DFT results

Compound  Space group  System  Functional  Remark  Result  experimental value
orthorhombic WIr  Cmmm  -  r2SCAN+SOC  -  volume per atom 15.0 Å^3/atom  WIr (Pmma): volume 14.78 Å³/atom (diffraction)
L10 CoPt  P4/mmm  -1% uniaxial strain along [001]  SevenNet-l3i5 (machine-learned potential)  without LO-TO splitting  highest-frequency Γ mode without LO–TO splitting 227 cm-1  -
monoclinic InAl2P2Bi  Cm  -  LDA  -  G_H 34.11 GPa; E_Hill 87.57 GPa; Poisson's ratio (Voigt–Reuss–Hill average) 0.283; longitudinal sound velocity v_l (polycrystalline) 4.779 km/s; shear sound speed (polycrystalline) 2.627 km/s  -
V2ReCuAs2  Imma  -  HSEsol  doubtful: the cell and its end members may not have kept one structure  energy relative to the composition-weighted average of VCuAs and VReAs in their P4/nmm forms -75.20 meV atom⁻¹  -
trigonal Y2Pt3AuAl2  P3m1  on the lattice of Y2Pt3NiAl2  r²SCAN  -  average distance from each atom to its closest neighbor 2.652 Å; average Au-site bond length (11 nearest neighbors) 2.869 Å  -
Hf2SnC MAX phase  -  -  SevenNet-0 (machine-learned potential)  -  volume per atom 17.5 Å^3/atom  -
Cd4Al2PNO4  Cm  -  LDA  doubtful: it includes the strain energy of another functional's geometry  ΔH_f -1.34 eV per atom  -
monoclinic BeZn3Se4  Pm  +2.4% biaxial strain in the (010) plane  r²SCAN  -  static relative permittivity 9.3  -
monoclinic LiCu2VS3Se  Cm  -  AM05  -  energy relative to the composition-weighted average of Cu3VS3Se and Li3VS3Se in their R3m forms -6.208 meV atom⁻¹  -
Ga4PBiSb2  R3m  -  GGA-PBEsol  -  volume per atom 27.1 Å^3/atom  -
hexagonal NbS2  P6_3/mmc  on the lattice of NbSe2  HSE06+D3(BJ)  -  lowest zone-centre optic mode frequency (negative when imaginary) 19.72 cm-1  -
RbKMg2As2  P4mm  -  PET-OMat-S (machine-learned potential)  -  volume per atom 28.7 Å^3/atom  -
rhombohedral Pb3ZnSTe3  R3m  -  GGA-PBEsol  -  average electron effective mass 0.84 m_e  -
Cu2ScAlSe4  I-42m  -  r²SCAN  -  ρ 4.679 g cm⁻³; average distance from each atom to its closest neighbor 2.430 Å; lattice constant a 5.761 Å; cell parameter along the c axis 11.02 Å; average Sc-site bond length (4 nearest neighbors) 2.587 Å  -
ZrNiCuAl  F-43m  -  PET-OMat-S (machine-learned potential)  -  ΔH_f -0.51 eV per atom  -
orthorhombic Pt3Cu2Ge  Cmmm  -  GGA-PBEsol  -  bulk modulus B_0 219 GPa  -
orthorhombic Mg2GaPN4  Pmn2_1  -1.6% biaxial strain in the (001) plane  GGA-PBEsol  without LO-TO splitting  highest-frequency Γ mode without LO–TO splitting 933 cm-1  -
rhombohedral K3ScCl6  R-3  +2.4% uniaxial strain along [0001]  MACE-MPA-0 (machine-learned potential)  without LO-TO splitting  highest-frequency Γ mode without LO–TO splitting 268 cm-1  -
MgHfPd2  P4/mmm  -  HSE  -  theoretical energy band gap 0.00 eV  -
trigonal ScInAlN3  P3m1  -0.75% uniaxial strain along [1-100]  LDA  -  volume per atom 10.5 Å^3/atom  -
tetragonal CdSc2O4  P-42m  -  GGA-PBEsol  -  volume per atom 16.4 Å^3/atom  -
Ga2Te5  I4/m  -  GGA-PBEsol  -  volume per atom 30.1 Å^3/atom  -
rhombohedral Na2CoO2  R-3m  -  HSE  -  theoretical energy band gap 0.00 eV  -
cubic YHfInGa  F-43m  -  GGA-PBEsol  -  density of states N(E) averaged over approximately E_F ± 0.2 eV 0.977 states/eV per atom; ⟨v_F⟩ 3.646 10⁵ m/s  -
cubic SrHe2TiF6  Fm-3m  -  SevenNet-l3i5 (machine-learned potential)  -  ΔH_f -2.91 eV per atom  -
PtIr2Cu  P4/mmm  -  PET-OMat-S (machine-learned potential)  without LO-TO splitting  highest-frequency Γ mode without LO–TO splitting 228 cm-1  -
hexagonal BaAgSi  P6_3/mmc  -  BLYP  -  ΔH_f -0.40 eV per atom  -
tetragonal RhNi2AgAl4  P4/mmm  -  SevenNet-0 (machine-learned potential)  -  lowest zone-centre optic mode frequency (negative when imaginary) -41.47 cm-1  -
Fe3Si  Fm-3m  -1.6% uniaxial strain along [001]  LDA (VWN)  -  density of states N(E) averaged over approximately E_F ± 0.2 eV 0.930 states/eV per atom; ⟨v_F⟩ 2.150 10⁵ m/s; near-E_F spin polarization 3.68 %; largest local spin magnetic moment μ_spin 2.487 μ_B  unstrained Fe3Si (Fm-3m): ordered moment 2.4 μB (for Fe)
Mg2Sc2Ni  I4/mmm  -1% biaxial strain in the (001) plane  HSE  -  lowest zone-centre optic mode frequency (negative when imaginary) 115.1 cm-1  -
tetragonal TiAu2  I4/mmm  -2.4% biaxial strain in the (100) plane  r²SCAN  -  density of states N(E) averaged over approximately E_F ± 0.2 eV 0.445 states/eV per atom; ⟨v_F⟩ 3.098 10⁵ m/s; near-E_F spin polarization 35.47 %; largest local spin magnetic moment μ_spin 0.429 μ_B; E(ε) − E(0) 4.618 meV atom⁻¹; mean in-plane normal stress in the tension-positive convention -1.993 GPa  -
Tl4H4TeSe3  P1  -  SevenNet-l3i5+D3(BJ) (machine-learned potential)  doubtful  shear sound speed (polycrystalline) 0.911 km/s; Debye temperature (elastic) 103.3 K  -